Computed values

Compound & Space group & Method & Remark & Magnetization M [μ_B/atom] & expt. \\
\hline
RbBaLuF₆ & P6̄ & HSE06 hybrid DFT & - & 0.0 & - \\
L10 FePd & P4/mmm & DFT (PBE) & - & 1.6 & FePd (alloy, Fm-3m): saturation moment per atom 1.685 μB (magnetic induction) \\
SO2F2 & P41212 & r²SCAN+D4 & - & 0.0 & - \\
double perovskite Sr₂YSbO₆ & - & DFT (PBE) & - & 0.0 & - \\
RbTlSn₂F₆ & P1 & r²SCAN+rVV10 & - & 0.0 & - \\
Pb₅CuF₁₂ & Cmm2 & r2SCAN meta-GGA & the magnetic order is undecided & 0.1 & - \\
Na₂AuSb & Cmcm & r2SCAN meta-GGA & - & 0.0 & - \\
Pd₃Bi₂S₂ & I2₁3 & r2SCAN meta-GGA & - & 0.0 & - \\
perovskite RbUO₃ & - & DFT (PBE) & - & 0.0 & - \\
NiAs-type MnSb & P6₃/mmc & DFT (PBE) & - & 1.6 & saturation moment per atom 1.75 μB (0 K) \\
MnN2 & C222 & r2SCAN meta-GGA & - & 0.0 & - \\
Mn₂O₃(OH) & Pm & r²SCAN+U & the magnetic order is undecided & 1.0 & - \\